- gaseous AlMe(NEtMe), name: (ethylmethylamido)(methyl)aluminium: ωB97M-V//ωB97X-D3(BJ) Al 3p share of the orbital emptied by vertical ionization 39 %, Al 3s share of the orbital emptied by vertical ionization 33 %, C 2p share of the orbital emptied by vertical ionization 12 %, share of the orbital emptied by vertical ionization that lies outside the free atoms' occupied shells 6 %, root-mean-square radius of the orbital emptied by vertical ionization 1.8 Å
- reaction Ru(C2H5)Cp(CO)2* → Ru(C2H4)Cp(CO)2* + H* on Ru(0001) precovered with 10.1 H per nm², A = 1.59 nm²: rev-vdW-DF2 (remark: this method missed its lab check on clean surfaces' barriers; the search may have missed a lower arrangement of the layer) activation barrier from the adsorbed reactant 0.79 eV, energy of the transition state relative to the gas-phase reactant -1.67 eV, energy of the transition state less that on the clean surface, both relative to the gas 0.44 eV
- the gas-phase reaction BaEt2 → BaHEt + C2H4: CCSD(T)//PBE0-D3(BJ) (remark: not checked against measurements; the saddle lies below the separated products) activation enthalpy at 298 K (one step) 77.5 kJ/mol
- IrSi in No. 62, (011) facet, outer planes as cut: Si2/Ir2/Ir2/Si2 at depths of 0.0/0.8/1.1/1.8 Å, axes: 5.6 × 3.3 × 6.3 Å: optB88-vdW//rev-vdW-DF2 (remark: not checked against measurements) work function 4.98 eV [expt.: IrSi (Pnma): work function = 5.08 eV (photoemission in UHV)]
- loss of Br⁻ from AsFBr on gas-phase electron attachment to leave neutral AsF: B2GP-PLYP-D3(BJ)//ωB97X-D3(BJ) (remark: not checked against measurements) thermochemical threshold energy at 0 K -0.54 eV
- bare (100)-oriented silicon surface with asymmetric dimers in a primitive (2×2) pattern, surface Si atom (bonded to 2 Si, and to F and N of the adsorbate; 0.4 Å below the adsorbate-free surface's top heavy atom) beside reacted NF3 (split into N (on Si) and 3 × F (on Si)), adsorbed at a surface density of 0.85 × 10¹⁴ per cm²: HSE06 ΔSCF on r²SCAN+rVV10 geometries (remark: other products may be lower) core-level Si 2p3/2 binding energy (from the vacuum level of the adsorbate-free surface, calibrated to one measured line) 105.91 eV, core-level Si 2p3/2 binding-energy shift (relative to the substrate's own line) 1.62 eV
- α-cristobalite SiO2(101) with 4.9 single silanols per nm², Si atom (in C4H11OSi; bonded to O and 2 C, and to O of the surface) of the adsorbed product of the step O-H* + SiMe3(OEt) → O-SiMe2(OEt)* + CH4, coverage 0.61 per nm²: HSE06 ΔSCF on r²SCAN+rVV10 geometries (remark: not checked against measurements; the product may have lower forms) core-level Si 2p3/2 binding-energy shift (relative to Si bonded to O and 3 C in gaseous SiMe3(OEt)) 1.37 eV
- reaction Al(N(CH3)2)(CH3)* → Al(CH3)* + N(CH3)2* on Mo(110): harmonic transition-state theory on RPBE//rev-vdW-DF2 log10 of the forward rate constant in s⁻¹ (200 °C) 9.5, log10 of the forward rate constant in s⁻¹ (300 °C) 10.0, log10 of the forward rate constant in s⁻¹ (400 °C) 10.4, log10 of the backward rate constant in s⁻¹ (300 °C, per site at unit coverages) 7.7
- two-atom system of uncharged Cs and Hf in free space, zero of energy at infinitely separated atoms, lowest electronic state obtained: scalar-relativistic CCSD(T) (remark: not checked against measurements; lacks spin-orbit coupling, which matters here) interaction energy (2 Å apart) 7.764 eV, interaction energy (2.4 Å apart) 1.760 eV, interaction energy (2.6 Å apart) 0.793 eV, interaction energy (2.8 Å apart) 0.300 eV, interaction energy (3 Å apart) 0.045 eV
- reaction Al(iPr-amd)(C2H5)2* → Al(iPr-amd)(C2H5)* + C2H5* on Al/Ni-terminated NiAl(110), iPr-amd: N,N'-diisopropylacetamidinate: optB88-vdW//rev-vdW-DF2 (remark: the same calculation in rev-vdW-DF2 missed its lab check) activation barrier from the adsorbed reactant 0.85 eV, energy of the transition state relative to the gas-phase reactant -0.29 eV
- amorphous Al2O3 on amorphous InGa3Zn2O8, In atom (bonded to 5 O at 2.01 to 2.35 Å; 6.2 Å into the amorphous InGa3Zn2O8 from the interface) in a stack: r²SCAN ΔSCF on HSE06 geometries (remark: atoms' shifts narrowly missed their lab check; one small model of the interface) core-level In 3d binding-energy shift (relative to the mean line inside the amorphous InGa3Zn2O8) -0.07 eV
- the gas-phase reaction InHCl2 → InCl2 + H: a collision-limit estimate on r²SCAN-D4//PBE0-D3(BJ) (remark: not checked against measurements) log10 of an upper bound on the high-pressure rate constant in s⁻¹ (200 °C) -13.4, log10 of an upper bound on the high-pressure rate constant in s⁻¹ (300 °C) -8.2, log10 of an upper bound on the high-pressure rate constant in s⁻¹ (400 °C) -4.5
- GeS2 in non-crystalline form, reaction S-S + HF → S-F + H-S of one molecule with one S-S bond, at one 2.05 Å bond picked as typical, with the attacked S bonded to 1 S and 1 Ge, and the leaving S to 2 S at an angle of 107° to the bond: r²SCAN on r²SCAN+rVV10 geometries (remark: not checked against measurements; a learned potential made the glass) energy of the molecule beside the bond before it reacts (relative to the free gas and the empty glass) -0.23 eV
- 4H-SiC in No. 186, silicon–carbon divacancy (Vac_Si–Vac_C), 4H polytype, charge state 0, S = 1, at the hexagonal Si and quasi-cubic C sites, approximately Cs symmetry: r²SCAN on HSE06 geometries (remark: the ground state is unsure) net spin on all the C atoms 1.90 electrons, net spin on all the Si atoms 0.10 electrons
- CH3CH2CH3_ad on N-term. ε-TaN(10-11): rev-vdW-DF2 shortest bond from adsorbate C to surface Ta 2.68 Å, shortest bond from adsorbate H to surface Ta 2.19 Å, C-C bond length within the adsorbate 1.52 Å
- nitrogen vacancy (V_N) in the vicinity of the Al2O3/GaN(0001) interface, depth 1.5 Å in GaN, interface 1 = Ga-polar (0001) GaN meeting Al2O3, 4 Ga nearest neighbours: r2SCAN meta-GGA (remark: one site in one model; the defect moves or rebonds away from this site; includes a wider rearrangement of the stack; the same calculation in HSE06 missed its lab check) effective correlation energy U (charge +1) 2.80 eV, effective correlation energy U (charge 0) -1.04 eV